Calculated properties

At the MGGAC level, Zr3Ti2S10 in P-1 shows a computed widest DOS gap near the Fermi level EF of 0.893 eV and a computed HOMO-LUMO gap of 0.893 eV. At the HSE06 hybrid DFT level, a niobium dopant on a tin site in dolomite-type BaB₂SnO₆ (1/4 substitution) shows a computed widest DOS gap near the Fermi level EF of 3.488 eV, a computed HOMO-LUMO gap of 2.143 eV, a total spin magnetic moment of the cell of 1 Bohr magnetons and a maximum local spin moment of 0.786 Bohr magnetons. At the HSE06 hybrid DFT level, reidite (zirconium silicate) shows a computed widest DOS gap near the Fermi level EF of 5.996 eV and a computed HOMO-LUMO gap of 5.996 eV. In the lab, ZrSiO4 (amorphous) shows a band gap of 6.0 eV. At the HSE06 hybrid DFT level, a neutral tellurium monovacancy in a sheet of WMoSe₂Te₂ (cell size N_atoms = 36) shows a computed widest DOS gap near the Fermi level EF of 1.434 eV and a computed HOMO-LUMO gap of 1.434 eV. According to HSE06 hybrid DFT, a platinum dopant on a molybdenum site in scheelite-type calcium molybdate in I4₁/a (1/4 substitution) (remark: doubtful) has a computed widest DOS gap near the Fermi level EF of 1.699 eV. As measured, undoped CaMoO4 (tetragonal scheelite, I41/a) has a band gap of 4.5 eV (single crystal, optical absorption). According to DFT (PBEsol), monoclinic CaGaAlS₄ in C2/c has a computed widest DOS gap near the Fermi level EF of 1.516 eV and a computed HOMO-LUMO gap of 1.516 eV. According to SCAN+rVV10, a tantalum dopant on an arsenic site (6-fold site) in monoclinic As₂Se₃ (arsenic triselenide) in C2/m (1/12 substitution) has a computed widest DOS gap near the Fermi level EF of 0.564 eV and a computed HOMO-LUMO gap of 0.000 eV. In experiments on undoped As2Se3 (phase not stated), the optical gap is 1.78 eV (single crystal, 298 K, photon energy where absorption coefficient is 100 cm-1). At the r2SCAN+D3(BJ)-ATM level, a neutral chlorine monovacancy (site 2 of 3) in monoclinic Hg₂AsCl₂ in C2/m (cell size N_atoms = 40) (remark: doubtful: a label or description may not fit the structure that was computed) shows a computed widest DOS gap near the Fermi level EF of 1.631 eV. According to HISS, a lead dopant on an aluminum site in orthorhombic ZnCrAlS₄ in Imma (1/4 substitution) (remark: doubtful: the moment doesn't fit the electron count, so bands are partly filled on this k-mesh) has a computed widest DOS gap near the Fermi level EF of 0.356 eV, a computed HOMO-LUMO gap of 0.000 eV, a total spin magnetic moment of the cell of 11.5 Bohr magnetons and a maximum local spin moment of 2.960 Bohr magnetons. According to DSH, a neutral iodine monovacancy (4-fold site) in monoclinic O₂I in P2₁/c (cell size N_atoms = 24) (remark: doubtful) has a computed widest DOS gap near the Fermi level EF of 2.782 eV. According to r2SCAN+rVV10, a phosphorus dopant on an oxygen site (5-fold site) in high-temperature hexagonal barium aluminate (1/24 substitution) has a computed widest DOS gap near the Fermi level EF of 2.961 eV. In experiments on undoped BaAl2O4 (P63), the band gap is 5.8 eV (approximate). According to mTASK, Cd substituting for Zr in ZrO2 in Pca21 (25% Cd) has a computed widest DOS gap near the Fermi level EF of 3.798 eV and a computed HOMO-LUMO gap of 0.000 eV. Experiment gives undoped ZrO2 (phase not stated) a band gap of 5.8 eV (indirect). According to HSE06 hybrid DFT, an arsenic dopant on a tin site in orthorhombic SrSnO₃ (strontium stannate) in Imma (1/6 substitution) has a computed widest DOS gap near the Fermi level EF of 2.186 eV and a computed HOMO-LUMO gap of 0.000 eV. Experiment gives undoped SrSnO3 (Pnma) a band gap of 4.1 eV. According to HSE06 hybrid DFT, In3GaN4 in I-42m has a computed widest DOS gap near the Fermi level EF of 0.980 eV and a computed HOMO-LUMO gap of 0.980 eV. According to r2SCAN meta-GGA, a selenium dopant on a tellurium site in orthorhombic CsTe in Pbam (1/16 substitution) has a computed widest DOS gap near the Fermi level EF of 1.333 eV and a computed HOMO-LUMO gap of 1.333 eV. At the HSE06 hybrid DFT level, a neutral oxygen interstitial in orthorhombic calcium hafnate (cell size N_atoms = 40) shows a computed widest DOS gap near the Fermi level EF of 6.110 eV and a computed HOMO-LUMO gap of 6.110 eV. At the HSE06 hybrid DFT level, orthorhombic Ga₂Al₂As₃Sb in Cmm2 shows a computed widest DOS gap near the Fermi level EF of 1.149 eV and a computed HOMO-LUMO gap of 1.149 eV. At the HSE06 hybrid DFT level, a platinum dopant on a copper site in tetragonal CuPS₃ in P4₂/mnm (doped with 12.5% platinum) (remark: doubtful: the run may have ended in a false, metastable or unconverged electronic or spin state) shows a computed widest DOS gap near the Fermi level EF of 1.302 eV and a computed HOMO-LUMO gap of 0.000 eV. Experiment gives undoped CuPS3 (P42/mnm) a band gap of 2.2 eV (298 K, UV-vis diffuse reflectance). According to HSE06 hybrid DFT, Sn2InSbSe5 in P21 has a computed widest DOS gap near the Fermi level EF of 1.189 eV and a computed HOMO-LUMO gap of 1.189 eV. According to HSE06 hybrid DFT, W2SSe3 in P3m1 has a computed widest DOS gap near the Fermi level EF of 1.106 eV and a computed HOMO-LUMO gap of 1.106 eV. At the r2SCAN meta-GGA level, a neutral sulfur monovacancy (next to 2 Mo and 1 W) in a sheet of WMoS₂Te₂ (cell size N_atoms = 36) shows a computed widest DOS gap near the Fermi level EF of 0.662 eV and a computed HOMO-LUMO gap of 0.662 eV. According to M06-SX, a neutral oxygen interstitial defect in trigonal Pb₂CdSeTe₂ in P3m1 (cell size N_atoms = 24) has a computed widest DOS gap near the Fermi level EF of 1.086 eV and a computed HOMO-LUMO gap of 1.086 eV. At the BEEF-vdW level, BaAg2GeSe4 in I222 shows a computed widest DOS gap near the Fermi level EF of 0.319 eV and a computed HOMO-LUMO gap of 0.319 eV. As measured, BaAg2GeSe4 (I222) has a band gap of 1.57 eV (orthorhombic). At the HSE06 hybrid DFT level, Pd substituting for Zn in chalcopyrite ZnGeAs2 in I-42d (12.5% Pd) shows a computed widest DOS gap near the Fermi level EF of 0.420 eV and a computed HOMO-LUMO gap of 0.000 eV. When undoped ZnGeAs2 (chalcopyrite, I-42d) is measured, the band gap is 1.15 eV (300 K). At the HSE06 hybrid DFT level, orthorhombic CsAuZnSe₂ in Cmme shows a computed widest DOS gap near the Fermi level EF of 2.737 eV and a computed HOMO-LUMO gap of 2.737 eV. At the HSE06 hybrid DFT level, a cadmium dopant on an aluminum site in orthorhombic Ga₃AlPSb₃ in Pmm2 (1/4 substitution) shows a computed widest DOS gap near the Fermi level EF of 0.519 eV and a computed HOMO-LUMO gap of 0.000 eV. According to HSE06 hybrid DFT, triclinic CuFeCl₃Br in P1 has a computed widest DOS gap near the Fermi level EF of 2.203 eV, a computed HOMO-LUMO gap of 2.203 eV and a maximum local spin moment of 3.960 Bohr magnetons. According to HSE06+D3(BJ), a neutral nitrogen interstitial defect in trigonal ZrI₃ (zirconium triiodide) in P3̄1m (cell size N_atoms = 24) has a computed widest DOS gap near the Fermi level EF of 0.790 eV, a computed HOMO-LUMO gap of 0.790 eV, a total spin magnetic moment of the cell of 1 Bohr magnetons and a maximum local spin moment of 0.298 Bohr magnetons. At the HSE03 level, neutral antisite phosphorus on the gallium sublattice (next to 2 As and 2 P) in orthorhombic Ga₄PAs₃ in Amm2 (cell size N_atoms = 32) shows a computed widest DOS gap near the Fermi level EF of 0.356 eV and a computed HOMO-LUMO gap of 0.356 eV. As measured, Ga4PAs3 (alloy, F-43m) has a band gap of 1.72 eV (film, photoluminescence). According to HSE06 hybrid DFT, an yttrium dopant on a barium site in cubic barium zirconate (1/8 substitution) has a computed widest DOS gap near the Fermi level EF of 4.847 eV and a computed HOMO-LUMO gap of 0.000 eV. As measured, undoped BaZrO3 (Pm-3m) has a band gap of 5.02 eV (powder, diffuse reflectance). According to HSE06 hybrid DFT, α-strontium metatantalate has a computed widest DOS gap near the Fermi level EF of 4.830 eV and a computed HOMO-LUMO gap of 4.830 eV. Experimentally, SrTa2O6 (Pnma) has a band gap of 4.4 eV (powder, diffuse-reflection absorption spectroscopy). At the optB86b-vdW level, SnWO5 in C2 shows a computed widest DOS gap near the Fermi level EF of 2.253 eV and a computed HOMO-LUMO gap of 2.253 eV.